1. TiWAl4 [Amm2]: SevenNet-l3i5 (machine-learned potential) (remark: without LO-TO splitting) highest phonon wavenumber at q = 0 (without LO–TO splitting) 361 cm^-1
2. HfZr2N3 [P2_1/m]: MACE-MPA-0 (machine-learned potential) (remark: without LO-TO splitting) highest phonon wavenumber at q = 0 (without LO–TO splitting) 482 cm^-1
3. Sc2OSSe [P6_3mc]: SevenNet-0 (machine-learned potential) (remark: without LO-TO splitting) highest phonon wavenumber at q = 0 (without LO–TO splitting) 372 cm^-1
4. CdSnS2 [R3m]: PET-OMat-S+D3(BJ) (machine-learned potential) (remark: without LO-TO splitting) highest phonon wavenumber at q = 0 (without LO–TO splitting) 300 cm^-1
5. In3P2Sb [P3m1]: GGA-PBEsol (remark: without LO-TO splitting) highest phonon wavenumber at q = 0 (without LO–TO splitting) 309 cm^-1; vs experiment: In3P2Sb (alloy, F-43m): highest zone-centre phonon 295 cm⁻¹ (film, room-temperature Raman scattering)
6. CoAl2 [I4/mmm]: EAM (force field) (remark: doubtful: it relaxed to a cell whose proportions differ from the given one's by over 8%; without LO-TO splitting) highest phonon wavenumber at q = 0 (without LO–TO splitting) 285 cm^-1
7. HfMoN2 [P-6m2]: PET-OMat-S (machine-learned potential) (remark: without LO-TO splitting) highest phonon wavenumber at q = 0 (without LO–TO splitting) 592 cm^-1
8. InGa2P2As [Imm2]: PET-OMat-S (machine-learned potential) (remark: without LO-TO splitting) highest phonon wavenumber at q = 0 (without LO–TO splitting) 348 cm^-1
9. CdZn4STe4 [Imm2]: PET-MAD-S 1.6 (machine-learned potential) (remark: without LO-TO splitting) highest phonon wavenumber at q = 0 (without LO–TO splitting) 295 cm^-1
10. Cs2HfS3 [P2_1/m]: PET-MAD-S 1.6 (machine-learned potential) (remark: without LO-TO splitting) highest phonon wavenumber at q = 0 (without LO–TO splitting) 358 cm^-1
11. Ag2GaAlO4 [P-3m1]: GGA-PBE (remark: without LO-TO splitting) highest phonon wavenumber at q = 0 (without LO–TO splitting) 696 cm^-1
12. CrAu3 [Pm-3m]: SevenNet-0 (machine-learned potential) (remark: without LO-TO splitting) highest phonon wavenumber at q = 0 (without LO–TO splitting) 104 cm^-1
13. Ta2WMoSi8 [Cmm2]: PET-OMat-S (machine-learned potential) (remark: without LO-TO splitting) highest phonon wavenumber at q = 0 (without LO–TO splitting) 392 cm^-1
14. ScInN2 [P4/mmm]: SevenNet-0 (machine-learned potential) (remark: without LO-TO splitting) highest phonon wavenumber at q = 0 (without LO–TO splitting) 445 cm^-1
15. W3MoSi8 [Cmmm]: GGA-PBE (remark: without LO-TO splitting) highest phonon wavenumber at q = 0 (without LO–TO splitting) 433 cm^-1
16. In2ClBr [Amm2]: rev-vdW-DF2 (remark: without LO-TO splitting) highest phonon wavenumber at q = 0 (without LO–TO splitting) 113 cm^-1
17. ZrMoTe8 [P422]: GGA-PBEsol (remark: without LO-TO splitting) highest phonon wavenumber at q = 0 (without LO–TO splitting) 220 cm^-1
18. Zn2PI [R3m]: SevenNet-l3i5+D3(BJ) (machine-learned potential) (remark: without LO-TO splitting) highest phonon wavenumber at q = 0 (without LO–TO splitting) 344 cm^-1
19. In3Ga2P4As [R3m]: GGA-PBE (remark: without LO-TO splitting) highest phonon wavenumber at q = 0 (without LO–TO splitting) 345 cm^-1
20. CoCu [P-6m2]: PET-OMat-S (machine-learned potential) (remark: without LO-TO splitting) highest phonon wavenumber at q = 0 (without LO–TO splitting) 262 cm^-1
21. ZrSnS4 [P2/m]: MACE-MPA-0+D3(BJ) (machine-learned potential) (remark: without LO-TO splitting) highest phonon wavenumber at q = 0 (without LO–TO splitting) 323 cm^-1
22. SnPtS4 [P2/m]: PBE+D3(BJ) (remark: without LO-TO splitting) highest phonon wavenumber at q = 0 (without LO–TO splitting) 332 cm^-1
23. In3PAs2 [C222_1]: SevenNet-0 (machine-learned potential) (remark: without LO-TO splitting) highest phonon wavenumber at q = 0 (without LO–TO splitting) 293 cm^-1
24. HfSnS2Se2 [Pm]: rev-vdW-DF2 (remark: without LO-TO splitting) highest phonon wavenumber at q = 0 (without LO–TO splitting) 302 cm^-1